{"formula": "Ti2Nb3Co5", "sg": "P4/mmm", "xc": "HSE", "volume [Å³ per atom]": 13}
{"formula": "cubic Laves phase ZrCo2", "case": "(001) biaxial strain, ε = +1%", "xc": "HSE12", "volume [Å³ per atom]": 13, "experimental value": "unstrained ZrCo2 (Fd-3m): volume = 13.89 Å³/atom (diffraction)"}
{"formula": "CrIr3", "sg": "P63/mmc, #194", "case": "+2.25% [0001] uniaxial strain", "xc": "r²SCAN", "remark": "doubtful", "volume [Å³ per atom]": 14}
{"formula": "CsBrF6", "sg": "R-3m, #166", "xc": "r²SCAN", "volume [Å³ per atom]": 18, "experimental value": "CsBrF6 (R-3): volume = 17.48 Å³/atom (diffraction)"}
{"formula": "LaSc3As4S4", "sg": "Pm, #6", "xc": "r²SCAN", "volume [Å³ per atom]": 21}
{"formula": "zinc-blende CdS", "sg": "F-43m", "case": "+1% uniaxial strain along [110]", "xc": "HSE", "volume [Å³ per atom]": 26, "experimental value": "unstrained CdS (F-43m): volume = 24.81 Å³/atom (diffraction)"}
{"formula": "TiSiO4", "sg": "I41/a, #88", "case": "+3% [110] uniaxial strain", "xc": "GGA-PBEsol", "volume [Å³ per atom]": 9}
{"formula": "gamma-TiAl", "case": "+1% [001] uniaxial strain", "xc": "GGA-PBEsol", "volume [Å³ per atom]": 16}
{"formula": "ordered Mg0.5Cd0.5S", "sg": "Cm, #8", "xc": "PET-OMat-S (machine-learned potential)", "volume [Å³ per atom]": 25}
{"formula": "HfZrPdS6", "sg": "P1, #1", "case": "(010) biaxial strain, ε = +2%", "xc": "SevenNet-l3i5+D3(BJ) (machine-learned potential)", "volume [Å³ per atom]": 20}
{"formula": "CdHg3MgTe5", "sg": "R3m, #160", "xc": "MACE-MPA-0+D3(BJ) (machine-learned potential)", "volume [Å³ per atom]": 35}
{"formula": "ordered Cd0.25Zn0.75Se", "sg": "P-4m2, #115", "xc": "HSEsol", "volume [Å³ per atom]": 24}